DFT results

We ran PBEsol on alpha-cristobalite GeO2 in P41212 (+1% uniaxial strain along [110]) and found that its total (electronic + ionic) dielectric constant is 5.7. Experiment gives unstrained GeO2 (phase not stated) a static permittivity of 7.44 (in the basal plane, 298 K, infrared).
When 2H-Si₀.₅Ge₀.₅ (-1.5% uniaxial strain along [11-20]) is calculated with PBE, the lowest ω_opt(Γ) (< 0 if imaginary) is 69.10 cm-1.
When Mo2 W5 in Fmmm (+0.75% biaxial strain in the (100) plane) is calculated with PBE, the longest W–neighbour distance in the first coordination sphere is 2.769 Å and the relative change in the (100) interplanar spacing is -0.487 %.
We ran PBEsol on Pb5C3Ge2 in R3m (at 2.5 GPa) and found that its density of states within about 0.2 eV of the Fermi energy is 0.290 states/eV per atom.
When W2SSe3 in P3m1 (-1.5% uniaxial strain along [1-100]) is calculated with PBE+D3(BJ), the harmonic average of the effective mass of holes over crystal directions is 0.817 m₀, the elastic strain energy is 2.923 meV atom⁻¹ and the uniaxial stress σ (positive in tension) is -3.211 GPa.
When C1 Si3 in P3m1 is calculated with rSCAN, the density of states within about 0.2 eV of the Fermi energy is 0.177 states/eV per atom and the ⟨vF⟩ is 4.788 10⁵ m/s.
When Sn3Ge2SiN8 in Pm (+0.75% uniaxial strain along [100]) is calculated with SevenNet-l3i5 (machine-learned potential), the elastic strain energy is 0.248 meV atom⁻¹ and the uniaxial stress σ (positive in tension) is 0.744 GPa.
When InGaAl2P4 in P3m1 (P3m1 order with 30% unlike pairs) is calculated with GFN1-xTB (tight binding), the E_rel (reference: P3m1 ordering, 40% unlike pairs) is 17.46 meV atom⁻¹.
When TaW3N4 in Pmm2 is calculated with PBEsol, the density of states within about 0.2 eV of the Fermi energy is 0.433 states/eV per atom.
We ran PBEsol on Au1 N3 Si2 in Cmc2₁ (+2.4% biaxial strain in the (100) plane) (remark: doubtful) and found that its harmonic average of the effective mass of holes over crystal directions is 1.076 m₀.
We ran PBE on zinc-blende InSb (-1.2% uniaxial strain along [111]) and found that its elastic strain energy is 0.967 meV atom⁻¹ and its uniaxial stress σ (positive in tension) is -0.720 GPa.
We ran r2SCAN+D3(BJ) on zinc-blende GaN in F4̄3m (at 4 GPa) and found that its cell volume per atom is 11.4 Å³ per atom. Experimentally, GaN (P63mc) at ambient pressure has a volume of 11.52 Å³/atom (diffraction).
When ordered BeTe₀.₂₅Se₁.₇₅ in F4̄3m is calculated with PBE+D3(BJ), the cell volume per atom is 23.6 Å³ per atom.
When Nb3W3Co6Cu in Cm is calculated with PET-OMat-S (machine-learned potential), the heat of formation is -0.06 eV/atom.
When Ag2CoSn in Pm is calculated with PBEsol, the total magnetic moment per atom is 0.35 μB/atom.
When Si6C5Ge in P3m1 (at 3 GPa) is calculated with rev-vdW-DF2, the volume strain εV is -2.194 %.
When CuGaAl in Pmmm is calculated with PET-OMAD-S (machine-learned potential), the lowest ω_opt(Γ) (< 0 if imaginary) is 64.56 cm-1.
When ordered Zr₀.₂₅Ti₀.₇₅Si₀.₅Ge₀.₅ in Pm (at 4 GPa) is calculated with CHGNet 0.3.0 (machine-learned potential), the cell volume per atom is 15.7 Å³ per atom.
We ran PBE on Ir6 Nb4 V2 Zn1 in R3̄m and found that its heat of formation is -0.38 eV/atom.
When 2H-ZnSe (+1% biaxial strain in the (0001) plane) is calculated with PBEsol, the calculated VBM–CBM gap is 1.28 eV. Experiment gives unstrained ZnSe (P63mc) a band gap of 2.87 eV (single crystal, 15 K, optical transmission).
When KLaZr2O6 in Imm2 is calculated with SevenNet-l3i5 (machine-learned potential), the heat of formation is -3.14 eV/atom.
We ran CHGNet 0.3.0 (machine-learned potential) on MgCr2O4 in Cmc21 (+0.5% uniaxial strain along [001]) and found that its cell volume per atom is 9.9 Å³ per atom. In the lab, unstrained MgCr2O4 (Fd-3m) shows a volume of 10.33 Å³/atom (diffraction).
When F3 Li1 Mn1 in P2₁3 is calculated with PW91 (remark: not the ground state; doubtful: it includes the strain energy of another functional's geometry), the heat of formation is -2.54 eV/atom.
We ran PET-MAD-S 1.6 (machine-learned potential) on Mo3 W4 in Fmm2 (remark: without LO-TO splitting) and found that its ω_max(Γ) is 213 cm-1.